rhombohedral TiNbRu4Al2 (R-3m), Al-site Ge, 1 of 8 replaced by DFT (PBE) (remark: doubtful: it includes the strain energy of another functional's geometry) → ΔE_sub 0.41 eV
α-Pt2Si (100) surface, 7.9 Å thick film by DFT (PBE) → work function φ 5.18 eV [measured: Pt2Si (I4/mmm): work function = 5.17 eV (photoemission in ultrahigh vacuum)]
rock-salt NbC (001) surface (Fm-3m), 4.5 Å thick film by DFT (PBE) → DOS near EF (about ±0.2 eV) 0.376 states/eV per atom
PbCdSnSe3 (Cm) by DFT (PBEsol) → average distance between Se and its 6 nearest neighbours 2.954 Å
β-Mn2V2O7 (C2/m) by DFT (PBE) → maximum local spin moment 3.838 μ_B [measured: Mn2V2O7 (alpha, triclinic, P-1): ordered moment = 5.19 μB (single crystal, for Mn, 4 K, single-crystal neutron diffraction refinement)]
trigonal Mo2Se3Te (P3m1), Mo-site In (next to 3 Se and 3 Te), 1 of 8 replaced by HSE06 hybrid DFT (remark: doubtful: the step to a band edge, which was taken from another method's bands, may not hold here) → calculated electronic gap between occupied and empty levels 0.000 eV
KAgCu6O4 (R-3m) by DFT (PBE) → electron effective mass m* 3.30 mₑ
tetragonal Zn2Cd3S4Te (I-4m2) by Stillinger-Weber (force field) → atomic volume 24.2 Å³ per atom